PBE0 gives AgSbCl4 [C2/m, No. 12] (biaxially strained by +2% in the (100) plane) a computed E_gap of 3.49 eV.
GW (G₀W₀@PBE) gives AlGa2P3 [I-4m2, No. 119] (+3% (001) biaxial strain, out-of-plane dimension fixed) a computed direct gap E_g,dir of 2.233 eV.
rev-vdW-DF2 predicts that CsSr4 [R-3m, No. 166] has a DOS near E_F (about ±0.2 eV) of 1.266 states/eV per atom, a Hill shear modulus of 5.01 GPa, an aggregate Young's modulus Y (VRH) of 12.59 GPa, an elastic constant C11 of 18.39 GPa, an elastic constant C12 of 5.82 GPa and an elastic constant C13 of 1.94 GPa.
PBEsol gives Tl3AsSe2S [Cm, No. 8] (at 8 GPa) a V/N of 22.6 Å^3/atom.
LDA gives SnSi3CGe3 [Pmm2] a computed E_gap of 0.00 eV.
PBE+D3(BJ) predicts that W3ZrS4Se4 [P3m1, No. 156] has a V/N of 19.5 Å^3/atom.
PET-OMat-S (machine-learned potential) gives ordered Zr0.25Ti0.75GeSi [C2, No. 5] a heat of formation of -0.47 eV per atom.
r²SCAN gives ThRh2 [P6_3/mmc, No. 194] (at 3 GPa) a lowest zone-centre optic mode frequency (negative when imaginary) of 63.29 cm^-1.
HSE06@PBE gives ordered Ge2.5Si0.5N4 [R-3m, No. 166] a computed E_gap of 3.41 eV.
PBEsol+D3(BJ) gives Na2HCl [R-3m, No. 166] (biaxially strained by -2.4% in the (0001) plane) a strain energy of 3.631 meV/atom and an average of the two in-plane principal stresses (tension taken as positive) of -1.440 GPa.
GFN1-xTB (tight binding) predicts that zinc-blende AlAs [F-43m] (-1% biaxial strain in the (001) plane) has a lowest zone-centre optic mode frequency (negative when imaginary) of 342.0 cm^-1.
In experiments on unstrained H4NF (P63mc), the volume is 10.17 Å³/atom (diffraction). r²SCAN gives H4NF [P63mc] (+0.5% biaxial strain in the (0001) plane) a V/N of 10.2 Å^3/atom.
GFN1-xTB (tight binding) gives WNb3S8 [P-6m2, No. 187] (+2% (0001) biaxial strain, out-of-plane dimension fixed) a DOS near E_F (about ±0.4 eV) of 0.731 states/eV per atom, a strain energy of 7.167 meV/atom and an average of the two in-plane principal stresses (tension taken as positive) of 3.096 GPa.
PBE+rVV10L gives BaSrCuO3 [Imm2] a computed E_gap of 0.00 eV.
EAM (force field) gives ZrTa2 [I4/mmm, No. 139] (-3% [001] uniaxial strain) a strain energy of 6.531 meV/atom and a uniaxial stress σ (positive in tension) of -3.551 GPa.
HSEsol gives HfZrTi2O8 [Pmmm] (+2% biaxial strain in the (001) plane, other dimensions held) a computed direct gap E_g,dir of 3.247 eV.